Computed values

Na2MoO4 (space group Fd-3m) by DD-r2SCANH with spin-orbit coupling → calculated band gap 8.01 eV [expt.: optical gap = 4.57 eV (absorption edge from [F(R)hv]^2 plot, UV-Vis diffuse reflectance)]
copper antimony ditelluride (space group P3m1, #156) by strained cells' stresses (r2SCAN+rVV10) → longitudinal modulus, as AMSET was given it 89 GPa
Nd7Ba2P6 (space group R-3m, #166) by DFT (PBEsol) → bulk modulus 41 GPa
Ca2LuTaN4 (space group P2/c) by HSE06 hybrid DFT → calculated least direct gap 1.82 eV, density 7.81 g/cm³, energy above competing phases 13 meV/atom
BaAg2SiTe4 (space group I-42m) by r2SCAN meta-GGA → shear modulus 10 GPa, Young's modulus 27 GPa
Ba2ZnN2 (space group I4/mmm), temperature: 600, bands: hse06, carriers: holes, doping: 19 by AMSET without the carriers' screening of phonons (r2SCAN's bands fitted to HSE06's, with spin-orbit coupling) → Seebeck coefficient with 10¹⁹ holes per cm³ at 600 K by AMSET 455 μV/K, peak power factor with holes at 600 K by AMSET 9.2 μW/(cm K²), peak power factor with holes at 600 K by AMSET along the best axis 12.9 μW/(cm K²), ratio of the best axis's peak power factor with holes at 600 K by AMSET to the worst axis's at that doping 6.9, peak figure of merit with holes at 600 K for an assumed lattice 0.36
Cu2BeSnS4 (space group I-42m) by r2SCAN meta-GGA → volume 18.3 Å³ per atom
ZIS (space group R3m, #160) by r2SCAN+rVV10 → net magnetic moment 0.00 μB per atom
BiLa2O2 (space group I4/mmm, #139) by r2SCAN meta-GGA → contrast of the reflectance between polarisations at 633 nm 21 points, mean ε2 of the transitions between bands from 800 to 2500 nm 0.3, mean absorption of a small sphere in water from 700 to 1350 nm 28.1 μm² per μm³, mean absorption of a small sphere in water from 400 to 700 nm 6.0 μm² per μm³
V2Mn5Co2Ga3 (space group I-4m2) by r2SCAN meta-GGA → net magnetic moment 0.14 μB per atom
layered LCO by r2SCANh → volume 7.9 Å³ per atom [expt.: volume = 8.04 Å³/atom (298 K, diffraction)]
MnCo2NiAg4O8 (space group P2/m, #10) by r2SCAN+U, at 300 K with vibrations → volume at 300 K with vibrations by r2SCAN+U 11.49 Å³ per atom
Ga2SrBa4Li2P4H2S2 (101) surface (space group Pc, #7) by r2SCAN meta-GGA → surface energy 0.45 J/m²
Nb3ZrO6 (11-20) surface (space group P6322, #182) by r2SCAN meta-GGA → work function 3.63 eV
Ge3SiO8 (space group C2/m), (001) surface by r2SCAN meta-GGA → surface energy 1.21 J/m²
YCa2C6 (space group C2/m, #12) by r2SCAN meta-GGA → volume 15.2 Å³ per atom
AlHfMgB6 (space group P6mm, #183) by r2SCAN meta-GGA → resistivity at 300 K of a square wire 8 nm wide in r2SCAN 26.5 μΩ cm
IrBiBa2O6 (space group C2/m, #12) by r2SCAN meta-GGA → density 8.38 g/cm³, energy above competing phases 21 meV/atom, cohesive energy 4.96 eV/atom
Be4Zn3MgTe8 (space group P-4, #81) by r2SCAN with the gap of HSE06, with independent particles → film's extinction coefficient k at 633 nm 0.00, film's refractive index n at 633 nm 2.78
ZnPt4Sc3 (space group P4/mmm, #123) by r2SCAN meta-GGA → bulk modulus 159 GPa
LaLu(BO3)2 (space group P21/m), (210) surface by r2SCAN meta-GGA → surface energy 0.66 J/m²
CoZnS2 (space group P-4m2, #115), temperature: 300 by r2SCAN+rVV10 (remark: without scattering by spins) → lattice thermal conductivity in its best direction at 300 K by the Boltzmann equation in r2SCAN 45.24 W/(m K), mean lattice thermal conductivity with one isotope of each element at 300 K by the Boltzmann equation in r2SCAN 47.61 W/(m K), lattice thermal conductivity along a at 300 K by the Boltzmann equation in r2SCAN 45.24 W/(m K), lattice thermal conductivity along b at 300 K by the Boltzmann equation in r2SCAN 45.24 W/(m K), lattice thermal conductivity along c at 300 K by the Boltzmann equation in r2SCAN 40.22 W/(m K)
Ca2GaSiAs (space group P63/mmc) by HSE06 hybrid DFT → formation energy -0.75 eV per atom
NiIr3Ge4 (space group Pm) by r2SCAN meta-GGA → least Grüneisen parameter of a zone-centre line above 50 cm⁻¹ 1.40, highest zone-centre line's Grüneisen parameter 1.47, highest zone-centre line's slope with pressure 2.32 cm⁻¹ per GPa, highest vibration at Γ, without the longitudinal shift 275 cm⁻¹, highest Raman-active line's slope with pressure 2.32 cm⁻¹ per GPa, bulk modulus under hydrostatic pressure 174 GPa
Ru3Hf2Sb2 (space group R3m, #160) by HSE06 with spin-orbit coupling → band gap with spin-orbit coupling in HSE06 1.03 eV, split-off energy of the valence edge in HSE06 0.070 eV, spin splitting at the valence edge in HSE06 9 meV, linear coefficient of the valence edge's spin splitting in HSE06 0.27 eV Å, share of Rashba's pattern in the valence edge's spins in HSE06 100 %, share of the valence edge's spins on one axis in HSE06 50 %
In3BrCl3 (space group Pm-3m, #221) by r2SCAN+rVV10 → shear modulus 5 GPa, Young's modulus 15 GPa
high-pressure δ-vanadium(V) oxide, temperature: 900, carriers: electrons, doping: 19 by r2SCAN's bands with HSE06's correction to the gap (with spin-orbit coupling) → calculated band gap with spin-orbit coupling 2.64 eV [expt.: V2O5 (Pmmn): band gap = 2.3 eV]
benitoite-type BaSi4O9 (11-22) surface by r2SCAN meta-GGA → ionization potential 6.69 eV
LaTaO3(TeO3) (space group Pna21) by r2SCAN meta-GGA → net magnetic moment 0.00 μB per atom
SnZnCu4 (space group F-43m, #216) by r2SCAN meta-GGA → density 8.82 g/cm³, energy above competing phases 77 meV/atom, cohesive energy 3.36 eV/atom, states at Fermi level 0.20 per eV per atom
PdMg4La (space group Pmma, #51) by r2SCAN meta-GGA → volume 23.7 Å³ per atom
WCrFe2N4 (space group Cmcm, #63) by r2SCAN meta-GGA → volume 9.4 Å³ per atom